Calculated properties

| Formula | Symmetry | System | Method | Remark | V/N [Å³/atom] | measured |
|---|---|---|---|---|---|---|
| TiSnSi2O8 | P-4m2 | - | LDA | - | 21 | - |
| CoRu | #166 | - | LDA | doubtful | 12 | - |
| AgCsF3 | #140 | +0.8% equibiaxial strain in (001) | vdW-DF-cx | - | 18 | unstrained AgCsF3 (I4/mcm): volume 17.94 Å³/atom (diffraction) |
| rock-salt InN | Fm-3m | - | optB88-vdW | - | 13 | InN (P63mc): volume 15.39 Å³/atom (diffraction) |
| GeInSbSe4 | #119 | - | GGA-PBEsol | - | 25 | - |
| aluminium oxide | #62 | - | MACE-MPA-0 (machine-learned potential) | - | 8 | Al2O3 (R-3c): volume 8.50 Å³/atom (diffraction) |
| SnGeSi2O8 | #71 | uniaxially strained by -1% along [100] | CHGNet 0.3.0 (machine-learned potential) | - | 9 | - |
| Zn2CdMgO4 | #8 | uniaxially strained by +3% along [010] | PW91 | - | 13 | - |
| LaLuAl2O6 | P21/c | - | r²SCAN | - | 13 | - |
| InAl3P2As2 | R3m | at 4 GPa | PET-MAD-S 1.6 (machine-learned potential) | - | 22 | - |
| Ba6GaN5 | P63/mcm | - | GGA-PBE | - | 25 | - |
| MoW3 | #166 | +3.6% equibiaxial strain in (11-20) | PET-MAD-S 1.6 (machine-learned potential) | - | 17 | - |
| Ti2FeS4 | #12 | +2% equibiaxial strain in (001) | GGA-PBEsol | - | 15 | - |
| La4Ni3O8 | I4/mmm | +2% biaxial strain in the (100) plane | MACE-MPA-0 (machine-learned potential) | - | 15 | unstrained La4Ni3O8 (I4/mmm): volume 13.72 Å³/atom (diffraction) |
| cubic potassium cadmium trifluoride | #221 | - | PET-MAD-S 1.6 (machine-learned potential) | - | 17 | KCdF3 (Pnma): volume 16.13 Å³/atom (diffraction) |
| aluminium nitride | - | - | LDA | - | 10 | volume 10.43 Å³/atom (diffraction) |
| VCuKN2 | #115 | -1% equibiaxial strain in (001) | GGA-PBEsol | - | 15 | - |
| Ru4GeSi3 | #6 | - | RPBE | - | 14 | - |
| K3S2O | #143 | +0.8% equibiaxial strain in (0001) | GGA-PBE | - | 27 | - |
| In4TeSe2S | P3m1 | - | PBE+D3(BJ) | - | 30 | - |
| OsRuAs4 | P2/m | -1.5% uniaxial strain along [001] | GGA-PBE | - | 17 | - |
| Sn2PbBaO6 | #38 | +0.8% equibiaxial strain in (001) | vdW-DF-C09 | - | 14 | - |
| ScAuO2 | #123 | - | LDA | - | 13 | - |
| InGa3O6 | Cm | - | GFN1-xTB (tight binding) | - | 12 | - |